Q: What does GLLB-SC give for GaBNP (P3m1, No. 156) ((10-10) biaxial strain, ε = -3%)?
A: The calculated bandgap is 0.81 eV.

Task: estimate the SCAN0 result for Al4Se4BrClI2 (P1, No. 1).
Answer: calculated bandgap 3.83 eV

Q: What does HSE06 give for W2Ge3 (I4/mmm)?
A: The calculated bandgap is 0.00 eV.

Task: estimate the HISS result for Sr2Cu2ZnO2Se2 (I4/mmm, No. 139).
Answer: calculated bandgap 2.51 eV
When Sr2Cu2ZnO2Se2 (I4/mmm) is measured, the band gap is 2.2 eV.

Q: What does revM06 give for kesterite Cu2ZnGeTe4 ((001) biaxial strain, ε = -1.5%) (remark: doubtful)?
A: The calculated bandgap is 2.26 eV.

Task: estimate the r²SCAN result for AlB2N3 (Cmc21, No. 36) ((001) biaxial strain, ε = +3%).
Answer: calculated bandgap 4.72 eV

Task: estimate the mBJ result for SrCd5Se6 (C2/m).
Answer: calculated bandgap 1.53 eV

Q: What does HSE06 give for AlLaSn (P4/nmm, No. 129)?
A: The calculated bandgap is 0.00 eV.

Q: What does HSE06 give for NiAuBi3 (P21/m)?
A: The calculated bandgap is 0.00 eV.

Task: estimate the HSE06 result for 4H-SiC (external pressure of 15 GPa).
Answer: calculated bandgap 3.19 eV
Experimentally, SiC (4H polytype, P63mc) at ambient pressure has a band gap of 3.26 eV.

Task: estimate the HSE06 result for Mg3Hf2TiIr3Al3 (Imm2, No. 44) ((001) biaxial strain, ε = +1.5%).
Answer: calculated bandgap 1.46 eV

Task: estimate the LDA result for NiRu2Al3 (P-3m1, No. 164).
Answer: calculated bandgap 0.00 eV

Task: estimate the PBEsol result for Hf2N2O (I4/mmm, No. 139).
Answer: calculated bandgap 1.86 eV

Q: What does DD-RSH-CAM give for TiZrSnS6 (Cm, No. 8) ((001) biaxial strain, ε = -1.6%)?
A: The calculated bandgap is 1.33 eV.

Task: estimate the r²SCAN result for SrPdCuGe2 (I-4m2, No. 119) (external pressure of 8 GPa).
Answer: calculated bandgap 0.00 eV

Task: estimate the HSE06 result for GeSi2 (I41/amd, No. 141) ([100] axis strained uniaxially by +2%).
Answer: calculated bandgap 0.90 eV

Task: estimate the HSEsol result for CuHgInTe2S (P1).
Answer: calculated bandgap 0.30 eV

Q: What does HSE06 give for LiMgPtAs (F-43m, No. 216)?
A: The calculated bandgap is 0.00 eV.

Q: What does LDA give for PSI (P3m1, No. 156)?
A: The calculated bandgap is 1.20 eV.

Q: What does DD-r2SCANH give for CaSrNF (R3m, No. 160)?
A: The calculated bandgap is 3.33 eV.

Task: estimate the PBEsol result for YIn4As5 (I-4m2).
Answer: calculated bandgap 0.00 eV

Q: What does HSE06 give for anti-CdI2-type Ti2O ([1-100] axis strained uniaxially by -2%)?
A: The calculated bandgap is 0.00 eV.

Q: What does PBE0 give for MgCd4S5 (R3m, No. 160) ((11-20) biaxial strain, ε_∥ = -3.6%, ε_⊥ = 0)?
A: The calculated bandgap is 3.15 eV.

Q: What does HSE06 give for AlSiP (P3m1) (-4.5% uniaxial strain along [0001])?
A: The calculated bandgap is 1.28 eV.